Computed values

HgCuBr2 in P-4m2
functional: PBE+D3(BJ)
cell volume per atom: 25.8 Å^3/atom

O₃PbTi in R3m, no. 160
functional: WC
hole conductivity effective mass (directional harmonic mean): 0.563 m0

As₂FePdSe₂ in P2₁, no. 4, +1.5% shear strain between [100] and [010]
functional: PBEsol
remark: doubtful: the gap is so narrow that the bands may be inverted
hole conductivity effective mass (directional harmonic mean): 0.647 m0

Ag₂Cu₇Ir₂Ni in Pmm2, no. 25
functional: r2SCAN+rVV10
E_form: 0.18 eV atom⁻¹

AlF₄K in I4̄m2, no. 119, +4.5% shear strain between [100] and [001]
functional: PBE
calculated minimum direct band gap: 6.439 eV

ordered PtGe₀.₁₂₅Si₀.₈₇₅ in Pm, no. 6, +4.5% shear strain between [100] and [001]
functional: r²SCAN
DOS near E_F (about ±0.4 eV): 0.240 states/eV per atom

Ge
functional: rev-vdW-DF2
theoretical Vickers hardness (H_v, empirical model): 6.046 GPa
longitudinal acoustic velocity (polycrystalline average): 4.742 km/s
isotropic aggregate V_S: 2.819 km/s
Θ_D (elastic): 322.4 K
measured: Knoop hardness = 800 kgf/mm², or 7.85 GPa (diamond, 298 K), longitudinal speed of sound = 5400 m/s (low frequency), transverse speed of sound = 3.1 km/s (293 K), Debye temperature = 370 K (diamond structure, approximate value)

MnTe in P63/mmc, +1% biaxial strain in the (11-20) plane
functional: PBEsol
a-axis length: 4.012 angstrom
D_calc: 6.960 g/cm3
average nearest-neighbor distance: 2.788 angstrom
minimum distance from Te to its nearest neighbors: 2.788 angstrom
longest Te–neighbour distance in the first coordination sphere: 2.804 angstrom
strain along the (112̄0) plane normal: -0.666 %
measured: unstrained MnTe (NiAs type, P63/mmc): a = 4.158 Å; unstrained MnTe (α, NiAs type, P63/mmc): density = 6.08 g/cm³ (293 K, X-ray unit cell volume)

Ge₆O₈Si in P6₃mc, no. 186
functional: MACE-MPA-0 (machine-learned potential)
lowest optical phonon frequency at Γ (imaginary shown as negative): -105.5 cm⁻¹

ordered WSe₁.₅S₀.₅, two-dimensional crystal
functional: PBE
remark: doubtful
VBM depth below vacuum: 5.08 eV

AlAsIn₂P₂ in Cm, no. 8, -1% uniaxial strain along [010]
functional: PBE0
calculated minimum direct band gap: 2.448 eV

w-AsB
functional: LDA
calculated minimum direct band gap: 2.274 eV
measured: AsB (zinc blende, F-43m): smallest direct gap = 4.12 eV (300 K, spectroscopic ellipsometry)

Bi3SbTe6, sheet
functional: r²SCAN
E_vac − E_CBM: 4.26 eV

MoS₈TaW₂ in P3m1, no. 156, +1.5% uniaxial strain along [1-100]
functional: PBE+D3(BJ)
DOS near E_F (about ±0.4 eV): 0.173 states/eV per atom
E_strained − E_unstrained: 2.555 meV per atom
uniaxial stress σ (positive in tension): 3.168 GPa

CaMnSb₂ in I4/mmm, no. 139
functional: PBE
remark: not the ground state
E_form: -0.40 eV atom⁻¹

NbS₈W₃ in P6̄m2, no. 187
functional: LDA
remark: doubtful: it includes the strain energy of another functional's geometry
E_form: -1.06 eV atom⁻¹

BaHg2Si2Se7 in Pc
functional: HSE06@PBE
calculated E_g: 1.89 eV

AlN₆Sc₅ in P31m, no. 157
functional: PET-OMat-S (machine-learned potential)
cell volume per atom: 13.1 Å^3/atom

FeMnPdNi in Pmmm
functional: PBEsol
net spin moment: 1.77 μ_B/atom

Cr₄NiO₁₄Sr₅ in C2/m, no. 12
functional: PBE+U
net spin moment: 0.42 μ_B/atom

CN₂Nb₄Ta₂ in C2, no. 5
functional: r²SCAN
a-axis length: 5.337 angstrom
b: 9.248 angstrom
lattice constant c: 4.947 angstrom
D_calc: 10.52 g/cm3
average nearest-neighbor distance: 2.164 angstrom
lattice parameter β (conventional cell): 90.21 deg

Na4Fe3NiO8 in R-3m
functional: PBE+U
a-axis length: 6.084 angstrom
lattice constant c: 16.26 angstrom

Zn2SnGeO6 in R3, -2.4% biaxial strain in the (0001) plane
functional: rigid-ion Morse (force field)
E_strained − E_unstrained: 16.27 meV per atom
average in-plane stress (tensile positive): -10.73 GPa

Al₇N₈Y in Cmmm, no. 65
functional: SevenNet-0 (machine-learned potential)
cell volume per atom: 9.3 Å^3/atom

Cs2Ni2Si2O7 in P-31m
functional: PBE+U
a-axis length: 5.366 angstrom
lattice constant c: 6.788 angstrom

WSiC2 in P3m1
functional: PBEsol
cell volume per atom: 11.5 Å^3/atom

AgO₄Sr₂ in I4/mmm, no. 139, +1% uniaxial strain along [100]
functional: PBE
lattice constant c: 12.44 angstrom
D_calc: 5.472 g/cm3
average nearest-neighbor distance: 2.157 angstrom
minimum distance from Sr to its nearest neighbors: 2.419 angstrom
longest Sr–neighbour distance in the first coordination sphere: 2.925 angstrom
strain averaged over the two transverse directions: -0.171 %

Ca₂O₆SnZr in P4/mmm, no. 123
functional: GW (G0W0@PBE)
calculated E_g: 4.16 eV

GaIn₂P₃ in I4̄m2, no. 119, -2% biaxial strain in the (001) plane
functional: SevenNet-0 (machine-learned potential)
E_strained − E_unstrained: 5.786 meV per atom
average in-plane stress (tensile positive): -1.909 GPa

CdMgO₆Zn₄ in Cm, no. 8, +1.8% shear strain between [001] and [010]
functional: PBEsol
average nearest-neighbor distance: 1.981 angstrom
minimum distance from Zn to its nearest neighbors: 1.937 angstrom
longest Zn–neighbour distance in the first coordination sphere: 1.996 angstrom

Ag₂CuSn in P3m1, no. 156, at 5 GPa
functional: PBEsol
cell volume per atom: 16.7 Å^3/atom

CO₂Ti₂ in I4̄m2, no. 119
functional: PBE+D3(BJ)
cell volume per atom: 12.6 Å^3/atom